DFT results

Formula & Space group & Case & Theory & Remark & Calculated energy band gap [eV] & experiment \\
\hline
Al$_7$N$_2$P$_3$As$_2$ & Cm & 3 GPa & WC & - & 0.74 & - \\
ZrTiO$_4$ & P2$_1$ & - & GGA-PBE & - & 2.60 & ZrTiO4 (alloy, Pbcn): band gap = 3.65 eV (diffuse reflectance at room temperature) \\
Hf3Si3N8 & Pm & on the lattice of Ge3Si3N8 & PBE0@PBE & - & 3.24 & - \\
PtNiAl$_3$ & P3m1 & under biaxial strain of +2% in the (0001) plane & GGA-PBEsol & - & 0.00 & - \\
Au$_4$ZrS$_4$ & I-42m & at the lattice parameters of Au$_4$TiS$_4$ & PW91 & - & 0.00 & - \\
HfGeSi2O8 & C2 & - & HSE06@PBE & - & 6.48 & - \\
hexagonal-diamond Ge & P63/mmc & +3.6% biaxial strain in the (10-10) plane, other dimensions held & HSE06 & doubtful: the step to a band edge, which was taken from another method's bands, may not hold here & 0.00 & - \\
NaLiHgTe$_2$ & P-4m2 & - & GGA-PBEsol & - & 0.33 & - \\